Computed values

[PBEsol] K2NiF4-type VSr2O4: a = 3.783 Å, lattice parameter c = 12.60 Å, crystallographic density Dx = 5.347 g cm⁻³, mean NN distance = 2.085 Å [experiment: a = 3.834, c = 12.587 Å (diffraction)]
[PBE] BiF3 (Pnma): a = 6.549 Å, cell length b = 7.105 Å, lattice parameter c = 5.098 Å, crystallographic density Dx = 7.447 g cm⁻³, mean NN distance = 2.324 Å, shortest interatomic distance involving Bi = 2.263 Å [experiment: a = 6.56, b = 7.017, c = 4.845 Å (powder XRD, on the paper's own axes); BiF3 (phase not stated): density 8.3 g/cm³]
[PBE] Re5Ni10In4Sb (rhenium nickel indium antimonide) (R-3m): a = 4.300 Å, lattice parameter c = 52.91 Å
[PBE+D3(BJ)] TiHf2S3Se3 (P3m1), +1.2% biaxial strain in the (0001) plane: a = 3.635 Å, lattice parameter c = 17.42 Å, crystallographic density Dx = 6.148 g cm⁻³, mean NN distance = 2.548 Å, smallest first-neighbour distance of titanium = 2.443 Å, longest Ti–X distance (X = first-shell neighbor) = 2.606 Å
[PBE] MnSiCO (Cm), +1.5% biaxial strain in the (001) plane: a = 5.426 Å, cell length b = 3.192 Å, lattice parameter c = 5.344 Å, crystallographic density Dx = 3.985 g cm⁻³, mean NN distance = 1.865 Å, smallest first-neighbour distance of oxygen = 1.765 Å
[PBEsol] TiHfSi (titanium hafnium silicide) (P63/mmc), -1.2% biaxial strain in the (0001) plane: a = 4.437 Å, lattice parameter c = 5.621 Å, crystallographic density Dx = 8.817 g cm⁻³, mean NN distance = 2.645 Å, smallest first-neighbour distance of hafnium = 2.811 Å, longest Hf–X distance (X = first-shell neighbor) = 2.922 Å
[PBE] Cd2BaCSe (P3m1), -1% biaxial strain in the (0001) plane: a = 4.233 Å, lattice parameter c = 7.755 Å, crystallographic density Dx = 6.252 g cm⁻³, mean NN distance = 2.593 Å, smallest first-neighbour distance of selenium = 2.822 Å, longest Se–X distance (X = first-shell neighbor) = 2.822 Å
[PBE] CoCdSn4 intermetallic (I4/mcm): a = 6.800 Å, lattice parameter c = 11.95 Å
[PBEsol] titanium(IV) oxide-II (Pbcn), +1% uniaxial strain along [001]: a = 4.519 Å, cell length b = 5.482 Å, lattice parameter c = 4.928 Å, crystallographic density Dx = 4.346 g cm⁻³, mean NN distance = 1.870 Å, smallest first-neighbour distance of titanium = 1.870 Å [experiment: TiO2 (Pbcn): a = 4.531, b = 5.501, c = 4.906 Å (powder, on the paper's own axes); unstrained TiO2 (α-PbO2 type, orthorhombic, Pbcn): density 4350 kg/m³ (theoretical (X-ray) density)]
[LDA] Ce2SnS5 (cerium tin sulfide) (Pbam), +0.5% biaxial strain in the (100) plane: a = 7.431 Å, cell length b = 11.02 Å, lattice parameter c = 3.982 Å, crystallographic density Dx = 5.695 g cm⁻³, mean NN distance = 2.653 Å, smallest first-neighbour distance of sulfur = 2.573 Å
[PBEsol] wurtzite ZnSe (P63mc), -0.75% biaxial strain in the (0001) plane: a = 3.950 Å, lattice parameter c = 6.571 Å, crystallographic density Dx = 5.401 g cm⁻³, mean NN distance = 2.431 Å, smallest first-neighbour distance of zinc = 2.431 Å, longest Zn–X distance (X = first-shell neighbor) = 2.443 Å [experiment: unstrained ZnSe (wurtzite, P63mc): a = 3.98, c = 6.53 Å, density 5.26 g/cm³ (300 K)]
[PBEsol] CrTiHfN3 (chromium titanium hafnium nitride) (I4mm): a = 3.049 Å, lattice parameter c = 12.80 Å, crystallographic density Dx = 8.943 g cm⁻³, mean NN distance = 2.034 Å
[PBEsol] Cd5S3Se2 (R3m), at 8 GPa: a = 4.045 Å, lattice parameter c = 49.65 Å, crystallographic density Dx = 5.779 g cm⁻³, mean NN distance = 2.459 Å, smallest first-neighbour distance of cadmium = 2.434 Å, longest Cd–X distance (X = first-shell neighbor) = 2.541 Å
[rev-vdW-DF2] PbSi3C2Ge2 (P3m1), at 6 GPa: a = 3.134 Å, lattice parameter c = 14.64 Å, crystallographic density Dx = 6.145 g cm⁻³, mean NN distance = 2.137 Å, smallest first-neighbour distance of lead = 2.416 Å, longest Pb–X distance (X = first-shell neighbor) = 2.416 Å
[r²SCAN] ZrWTi2Si4 (zirconium tungsten titanium silicide) (Pmm2): a = 3.572 Å, cell length b = 7.413 Å, lattice parameter c = 4.773 Å, crystallographic density Dx = 6.347 g cm⁻³, mean NN distance = 2.561 Å
[PBEsol] La3Hg intermetallic (I4/mmm): a = 4.836 Å, lattice parameter c = 10.09 Å, crystallographic density Dx = 8.689 g cm⁻³, mean NN distance = 3.419 Å